{"formula": "cubic SrTiO3", "sg": "Pm-3m", "case": "La substituting for Sr, 1 in 8", "xc": "DFT (PBEsol)", "lattice parameter a [Å]": 3.895, "avg. dopant–NN distance (12 neighbors) [Å]": 2.708, "relative change in volume per atom [%]": 0.180}
{"formula": "trigonal WZrC", "sg": "P3m1", "case": "hafnium on the zirconium site (Hf_{Zr}), substituted fraction x = 1/9", "xc": "DFT (PBE)", "lattice parameter a [Å]": 3.142, "unit cell dimension c [Å]": 5.075, "avg. dopant–NN distance (3 neighbors) [Å]": 2.271, "relative change in volume per atom [%]": -0.275}
{"formula": "tetragonal diplatinum silicide", "xc": "DFT (PBEsol)", "lattice parameter a [Å]": 3.925, "unit cell dimension c [Å]": 5.938, "calculated density [g/cc]": 15.18, "mean NN distance [Å]": 2.461, "shortest interatomic distance [Å]": 2.461, "observed": "a = 3.933, c = 5.91 Å (α, ZrH2 type, at 34 at.% Si), density 15.196 g/cm³ (α, ZrH2 type, at 34 at.% Si, X-ray density)"}
{"formula": "orthorhombic Sn2Cu5Ag", "sg": "Pmm2", "xc": "r2SCAN meta-GGA", "lattice parameter a [Å]": 4.330, "b-axis lattice constant [Å]": 5.789, "unit cell dimension c [Å]": 4.760}
{"formula": "cubic Sr2NaO6Cl", "sg": "Fm-3m", "xc": "DFT (PBEsol)", "lattice parameter a [Å]": 7.728, "calculated density [g/cc]": 4.745, "mean NN distance [Å]": 1.941, "average distance from Sr to its 12 nearest neighbors [Å]": 2.744}
{"formula": "rhombohedral ordered Ga0.5Al0.5P0.5Sb0.5", "sg": "R3m", "case": "oxygen on the phosphorus site (O_{P}), substituted fraction x = 1/7", "xc": "DFT (PBEsol)", "lattice parameter a [Å]": 4.156, "unit cell dimension c [Å]": 19.81, "avg. dopant–NN distance (4 neighbors) [Å]": 2.570, "relative change in volume per atom [%]": 0.825}
{"formula": "GaAl5N3As3", "sg": "P3m1", "xc": "r2SCAN meta-GGA", "lattice parameter a [Å]": 3.556, "unit cell dimension c [Å]": 17.47}
{"formula": "trigonal Mo2Nb", "sg": "P-3m1", "xc": "DFT (PBE)", "lattice parameter a [Å]": 4.519, "unit cell dimension c [Å]": 2.793, "calculated density [g/cc]": 9.575, "mean NN distance [Å]": 2.765, "shortest interatomic distance [Å]": 2.760}
{"formula": "MnP-type platinum monosilicide", "case": "tin on the silicon site (Sn_{Si}), 6.25% Sn-doped", "xc": "r2SCAN meta-GGA", "lattice parameter a [Å]": 5.671, "b-axis lattice constant [Å]": 3.629, "unit cell dimension c [Å]": 5.979, "avg. dopant–NN distance (8 neighbors) [Å]": 2.751, "relative change in volume per atom [%]": 2.038}
{"formula": "SnSi4Ge5", "sg": "I-4m2", "case": "Al substituting for Si (site 1 of 2), 25% Al", "xc": "DFT (PBEsol)", "lattice parameter a [Å]": 3.974, "unit cell dimension c [Å]": 29.14, "avg. dopant–NN distance (4 neighbors) [Å]": 2.495, "relative change in volume per atom [%]": 2.105}
{"formula": "Si2CGe", "sg": "R3m", "xc": "DFT (PBE)", "lattice parameter a [Å]": 3.433, "unit cell dimension c [Å]": 17.99, "calculated density [g/cc]": 3.822, "mean NN distance [Å]": 2.043, "shortest interatomic distance [Å]": 1.914}
{"formula": "cubic CoV3", "sg": "Pm-3n", "case": "aluminum on the cobalt site (Al_{Co}), substituted fraction x = 1/8", "xc": "DFT (PBE)", "lattice parameter a [Å]": 4.666, "avg. dopant–NN distance (12 neighbors) [Å]": 2.643, "relative change in volume per atom [%]": 1.160}
{"formula": "Heusler FeCo2Si", "case": "vanadium on the iron site, substituted fraction x = 1/8", "xc": "DFT (PBEsol)", "lattice parameter a [Å]": 5.558, "avg. dopant–NN distance (8 neighbors) [Å]": 2.424, "relative change in volume per atom [%]": 0.497}
{"formula": "Li3Zn2SbO6", "sg": "C2/m", "xc": "DFT (PBE)", "lattice parameter a [Å]": 5.320, "b-axis lattice constant [Å]": 9.157, "unit cell dimension c [Å]": 5.260, "calculated density [g/cc]": 5.102, "mean NN distance [Å]": 2.076, "lattice angle β of the conventional cell [degrees]": 110.3}
{"formula": "CsBi2", "sg": "Fd-3m", "case": "Sb substituting for Bi, 1 in 16", "xc": "DFT (PBEsol)", "lattice parameter a [Å]": 9.599, "avg. dopant–NN distance (6 neighbors) [Å]": 3.365, "relative change in volume per atom [%]": -0.609}
{"formula": "Al2PAs", "sg": "P-4m2", "case": "Sn substituting for As, 1 in 8", "xc": "DFT (PBE)", "lattice parameter a [Å]": 3.988, "unit cell dimension c [Å]": 5.671, "avg. dopant–NN distance (4 neighbors) [Å]": 2.611, "relative change in volume per atom [%]": 1.773}
{"formula": "hexagonal ordered Ta0.2Nb0.8N", "sg": "P-6m2", "case": "carbon on the nitrogen site (C_{N}) (site 1 of 3), substituted fraction x = 1/20", "xc": "DFT (PBEsol)", "lattice parameter a [Å]": 2.936, "unit cell dimension c [Å]": 14.28, "avg. dopant–NN distance (6 neighbors) [Å]": 2.213, "relative change in volume per atom [%]": 0.196}
{"formula": "trigonal vanadium(IV) sulfide (VS2)", "sg": "P-3m1", "xc": "PBE+D3(BJ)", "lattice parameter a [Å]": 3.138, "unit cell dimension c [Å]": 5.609, "calculated density [g/cc]": 3.994, "mean NN distance [Å]": 2.331, "average interlayer spacing [Å]": 5.609, "observed": "a = 3.22, c = 5.75 Å"}
{"formula": "orthorhombic ordered Ga0.5Al0.5As", "sg": "Pmn2_1", "xc": "DFT (PBE)", "lattice parameter a [Å]": 4.056, "b-axis lattice constant [Å]": 7.023, "unit cell dimension c [Å]": 6.677}
{"formula": "TaWN2", "sg": "P-6m2", "xc": "r2SCAN meta-GGA", "lattice parameter a [Å]": 2.903, "unit cell dimension c [Å]": 5.770, "calculated density [g/cc]": 15.49, "mean NN distance [Å]": 2.205, "shortest interatomic distance [Å]": 2.200}
{"formula": "tetragonal TaWTiC3", "sg": "I4mm", "case": "vanadium on the tantalum site, substituted fraction x = 1/5", "xc": "DFT (PBE)", "lattice parameter a [Å]": 3.095, "unit cell dimension c [Å]": 13.16, "avg. dopant–NN distance (6 neighbors) [Å]": 2.159, "relative change in volume per atom [%]": -1.307}
{"formula": "orthorhombic Al2Ba3Si2", "sg": "Immm", "xc": "DFT (PBEsol)", "lattice parameter a [Å]": 4.264, "b-axis lattice constant [Å]": 5.026, "unit cell dimension c [Å]": 19.87, "calculated density [g/cc]": 4.072, "mean NN distance [Å]": 2.938, "shortest interatomic distance [Å]": 2.529, "observed": "a = 4.204, b = 5.081, c = 19.57 Å (diffraction, on the paper's own axes)"}
{"formula": "cubic ordered BaZr0.5Ti0.5O3", "sg": "Fm-3m", "case": "antimony on the zirconium site (Sb_{Zr}), substituted fraction x = 1/4", "xc": "r2SCAN meta-GGA", "lattice parameter a [Å]": 8.202, "avg. dopant–NN distance (6 neighbors) [Å]": 2.115, "relative change in volume per atom [%]": 0.244}
{"formula": "TlPF6", "sg": "R-3m", "xc": "DFT (PBEsol)", "lattice parameter a [Å]": 5.385, "unit cell dimension c [Å]": 14.59}
{"formula": "cubic manganic oxide", "xc": "DFT (PBEsol)", "lattice parameter a [Å]": 9.378, "observed": "a = 9.44 Å (D5_3 (bixbyite type), diffraction)"}
{"formula": "hexagonal titanium(IV) carbide (TiC)", "sg": "P6_3/mmc", "xc": "r2SCAN meta-GGA", "lattice parameter a [Å]": 3.609, "unit cell dimension c [Å]": 4.289, "observed": "a = 3.06 Å (hexagonal martensite, deformation-induced martensite)"}
{"formula": "CoNiSi2", "sg": "Pmc21", "xc": "DFT (PBEsol)", "lattice parameter a [Å]": 3.106, "b-axis lattice constant [Å]": 5.751, "unit cell dimension c [Å]": 5.191, "calculated density [g/cc]": 6.224, "mean NN distance [Å]": 2.256, "shortest interatomic distance [Å]": 2.241}
{"formula": "BC8 carbon", "case": "boron on a lattice site (B_{C}), substituted fraction x = 1/32", "xc": "r2SCAN meta-GGA", "lattice parameter a [Å]": 4.485, "avg. dopant–NN distance (4 neighbors) [Å]": 1.633, "relative change in volume per atom [%]": 0.839}
{"formula": "ilmenite cadmium metastannate", "sg": "R-3", "xc": "DFT (PBE)", "lattice parameter a [Å]": 5.556, "unit cell dimension c [Å]": 15.28, "observed": "a = 5.453, c = 14.96 Å (ilmenite, 298 K)"}
{"formula": "tetragonal cadmium dichloride (CdCl2)", "sg": "P-4m2", "xc": "PBE+D3(BJ)", "lattice parameter a [Å]": 4.053, "calculated density [g/cc]": 3.536, "mean NN distance [Å]": 2.497, "average interlayer spacing [Å]": 5.241, "observed": "CdCl2 (R-3m): density 4.047 g/cm³ (298 K, specific gravity)"}
{"formula": "trigonal WSiC2", "sg": "P3m1", "xc": "DFT (PBEsol)", "lattice parameter a [Å]": 3.089, "unit cell dimension c [Å]": 5.590, "calculated density [g/cc]": 8.481, "mean NN distance [Å]": 1.930, "shortest interatomic distance [Å]": 1.876}
{"formula": "cubic spinel trigermanium tetranitride", "case": "oxygen on the nitrogen site (O_{N}), substituted fraction x = 1/16", "xc": "DFT (PBEsol)", "lattice parameter a [Å]": 8.267, "avg. dopant–NN distance (4 neighbors) [Å]": 2.065, "relative change in volume per atom [%]": 1.314}